First-principles data

PET-OMAD-S (machine-learned potential) run on Al4PAs2Sb (P-42m) finished: B_0 = 66 GPa
r2SCAN+D3(BJ) run on Re3 S6 Se2 Sn1 (P3m1, #156) finished: D_calc = 7.137 g/cc, average nearest-neighbour interatomic distance = 2.454 Å, cell parameter a = 3.383 Å, c = 24.12 Å, Re-site bond length averaged over the 6 nearest neighbours = 2.436 Å
DFT-PBEsol run on Cu2 In1 Pt1 (P4/mmm, #123) finished: theoretical bandgap energy = 0.00 eV
r2SCAN+rVV10 run on Co1 Lu1 O1 P1 (P4/nmm, #129), +0.75% biaxial strain in the (001) plane finished: average volume per atom = 13.7 Å3/atom
hybrid DFT (HSE06) run on ordered In1.5Al1.5NAs2 (P3m1, #156) finished: ΔH_f = -0.16 eV atom⁻¹
HSE12s run on Au2 Fe1 Sb1 (I4/mmm, #139) (remark: not the ground state) finished: density of states N(E) averaged over approximately E_F ± 0.2 eV = 0.275 states/eV per atom, spin polarization P close to the Fermi level = -2.49 %, largest atomic spin magnetic moment = 3.728 μ_B
vdW-DF run on Ta2Se (P4/nmm) finished: average volume per atom = 20.8 Å3/atom; vs observed: volume 18.67 Å³/atom (diffraction)
AM05 run on C1 N1 Nb1 Ti1 (P-6m2, #187), on the lattice of NbMoCN finished: density of states N(E) averaged over approximately E_F ± 0.2 eV = 0.403 states/eV per atom
hybrid DFT (HSE06) run on Al3 Ta1 W2 (Cmmm, #65) finished: B_0 = 195 GPa
DFT-PBEsol run on ordered Mg0.5Zn0.5S0.25Te0.5Se0.25 (Pm, #6) finished: average volume per atom = 26.3 Å3/atom
DFT-PBEsol run on VRuAgAu (Pmmm) finished: net magnetization = 0.26 μ_B/atom
hybrid DFT (HSE06) run on CuAlSnSe4 (I-4), -2% biaxial strain in the (001) plane finished: lowest optical phonon frequency at Γ (imaginary shown as negative) = 65.60 1/cm
SCAN run on Sc2PdSi2 (P4/mbm) finished: theoretical bandgap energy = 0.00 eV
DFT-PBEsol run on As2 Ca1 O8 Pt1 (C2/m, #12), -1% biaxial strain in the (001) plane finished: average volume per atom = 12.8 Å3/atom
DFT-PBEsol run on SbInSe3 (R3c) (remark: doubtful) finished: relative permittivity ε_r (electronic contribution, averaged over directions) = 17.04, long-wavelength index of refraction (isotropic average) = 4.128
DFT (r2SCAN) run on ordered PbSnSe0.5STe0.5 (Cm, #8) finished: ΔH_f = -0.49 eV atom⁻¹